According to HSE06, tetragonal CaSnO₂S (P4mm) has a calculated E_g of 1.8 eV.
According to r2SCAN, orthorhombic Hf₂TiNi₄Si₄ (Immm) has a calculated E_g of 0.0 eV.
At the HSE06 level, monoclinic Tl₅Br₂F₃ (C2/m) shows a calculated E_g of 3.1 eV.
At the HSE06 level, cubic CuCo₄GaSe₈ (F4̄3m) shows a calculated E_g of 0.9 eV.
According to HSE06, 3C-silicon carbide (F4̄3m) has a calculated E_g of 2.2 eV. In the lab, SiC (F-43m) shows a band gap of 2.4 eV (3C, zincblende, 298 K).
At the GW (G0W0@r2SCAN) level, HfS3 (Cmcm) shows a calculated E_g of 2.2 eV. Experimentally, HfS3 (ZrSe3 type, P21/m) has an optical gap of 2.8 eV (optical absorption).
At the HSE06 level, monoclinic Ac₂NiRhO₆ (P2₁/c) shows a calculated E_g of 1.6 eV.
At the HSE06 level, tetragonal CaCuSF (P4/nmm) shows a calculated E_g of 2.9 eV.
According to r2SCAN, monoclinic IrZnSn₄ (C2/m) has a calculated E_g of 0.0 eV.
At the GW (G0W0@r2SCAN) level, hexagonal Ba₃SbBO₃ (P6₃/mmc) shows a calculated E_g of 3.0 eV.
According to HSE06, perovskite strontium niobium oxynitride has a calculated E_g of 1.4 eV. In the lab, it shows a band gap of 1.8 eV (perovskite, powder, UV-vis diffuse reflectance spectroscopy).
At the r2SCAN+U+rVV10 level, cubic Fr₂WI₆ (Fm3̄m) shows a calculated E_g of 1.0 eV.